First-principles data

SnNF [F4̄3m] by DFT (PBEsol) -> modulus of rigidity (Hill average) 79.18 GPa, Young's modulus E in the Hill approximation 203.6 GPa, elastic constant C11 369.5 GPa, elastic constant C12 52.91 GPa, elastic constant C44 47.83 GPa
4H-germanium, initial symmetry P63/mmc by PET-MAD-S 1.6 (machine-learned potential) -> modulus of rigidity (Hill average) 36.50 GPa, Young's modulus E in the Hill approximation 90.95 GPa, elastic constant C11 112.4 GPa, elastic constant C12 37.60 GPa, elastic constant C13 27.17 GPa, elastic constant C33 128.0 GPa; vs measured: Ge (Fd-3m): shear modulus 54.5 GPa (isotropic aggregate from single-crystal elastic data), Young's modulus 138 GPa
Al₂YScO₆ [P3̄m1] by SevenNet-0 (machine-learned potential) -> modulus of rigidity (Hill average) 85.53 GPa, Young's modulus E in the Hill approximation 221.6 GPa, elastic constant C11 260.2 GPa, elastic constant C12 129.8 GPa, elastic constant C13 140.4 GPa, elastic constant C33 287.4 GPa
ordered Pb₃Hg₀.₅Zn₀.₅S₄ [P2/m] by SevenNet-l3i5 (machine-learned potential) -> modulus of rigidity (Hill average) 14.27 GPa, Young's modulus E in the Hill approximation 36.74 GPa
rhombohedral germanium telluride by DFT-LDA -> modulus of rigidity (Hill average) 35.81 GPa, Young's modulus E in the Hill approximation 86.06 GPa, elastic constant C11 112.8 GPa, elastic constant C12 20.21 GPa, elastic constant C13 28.90 GPa; vs measured: shear modulus 23.4 GPa (ultrasonic pulse-echo time of flight), Young's modulus 58.5 GPa (rhombohedral, ceramic, 300 K, derived from ultrasonic sound velocities)
L21 AlFe₂V by revPBE -> modulus of rigidity (Hill average) 134.7 GPa, Young's modulus E in the Hill approximation 332.7 GPa, elastic constant C11 387.5 GPa, elastic constant C12 120.4 GPa, elastic constant C44 135.4 GPa, VRH Poisson's ratio 0.235
CdPb₃SeTe₃ [Pmmm] by PET-OMat-S (machine-learned potential) -> modulus of rigidity (Hill average) 19.17 GPa, Young's modulus E in the Hill approximation 49.74 GPa, VRH Poisson's ratio 0.298, longitudinal sound velocity v_l (polycrystalline) 2.947 km s⁻¹, isotropic aggregate V_S 1.582 km s⁻¹, θ_D from elastic constants 164.9 K
Fe3TeO6 [R3] by PET-OMat-S (machine-learned potential) -> modulus of rigidity (Hill average) 49.88 GPa, Young's modulus E in the Hill approximation 131.3 GPa, elastic constant C11 215.2 GPa, elastic constant C12 110.3 GPa, elastic constant C13 71.55 GPa, elastic constant C33 159.3 GPa
BiSbSeTe₂ [R3m] by PET-OMat-S+D3(BJ) (machine-learned potential) -> modulus of rigidity (Hill average) 22.00 GPa, Young's modulus E in the Hill approximation 56.53 GPa, elastic constant C11 81.97 GPa, elastic constant C12 25.84 GPa, elastic constant C13 32.99 GPa, elastic constant C33 52.23 GPa
BiMgK [P4/nmm] by PET-OMAD-S (machine-learned potential) -> modulus of rigidity (Hill average) 12.49 GPa, Young's modulus E in the Hill approximation 30.99 GPa, elastic constant C11 44.67 GPa, elastic constant C12 9.36 GPa, elastic constant C13 10.73 GPa, elastic constant C33 30.54 GPa
InGaAlAs3 [P3m1] by DFT (PBE) -> modulus of rigidity (Hill average) 32.72 GPa, Young's modulus E in the Hill approximation 82.39 GPa, elastic constant C11 105.3 GPa, elastic constant C12 36.02 GPa, elastic constant C13 28.61 GPa, elastic constant C33 115.5 GPa
AgYO₂ [P6̄m2], initial symmetry P6̄m2 by MACE-MPA-0 (machine-learned potential) -> modulus of rigidity (Hill average) 18.90 GPa, Young's modulus E in the Hill approximation 53.55 GPa, elastic constant C11 110.9 GPa, elastic constant C12 96.85 GPa, elastic constant C13 89.50 GPa, elastic constant C33 231.3 GPa
In5P3As2 [R3m] by GFN1-xTB (tight binding) -> modulus of rigidity (Hill average) 19.40 GPa, Young's modulus E in the Hill approximation 52.64 GPa, elastic constant C11 91.56 GPa, elastic constant C12 48.08 GPa, elastic constant C13 43.10 GPa, elastic constant C33 99.39 GPa
CdIn2GeO6 [P-6m2] by MACE-MPA-0 (machine-learned potential) -> modulus of rigidity (Hill average) 27.47 GPa, Young's modulus E in the Hill approximation 74.05 GPa, elastic constant C11 188.1 GPa, elastic constant C12 152.1 GPa, elastic constant C13 44.71 GPa, elastic constant C33 62.09 GPa
AlGa₂NAs₂ [Imm2] by MACE-MPA-0+D3(BJ) (machine-learned potential) (remark: doubtful: it relaxed to a cell whose proportions differ from the given one's by over 8%) -> modulus of rigidity (Hill average) 30.49 GPa, Young's modulus E in the Hill approximation 82.10 GPa, VRH Poisson's ratio 0.346, empirically estimated Vickers hardness 4.604 GPa, longitudinal sound velocity v_l (polycrystalline) 5.038 km s⁻¹, isotropic aggregate V_S 2.443 km s⁻¹
Cu₂NiCo [R3̄m] by EAM (force field) -> modulus of rigidity (Hill average) 68.00 GPa, Young's modulus E in the Hill approximation 175.8 GPa, elastic constant C11 260.1 GPa, elastic constant C12 97.99 GPa, elastic constant C13 72.32 GPa, elastic constant C33 268.7 GPa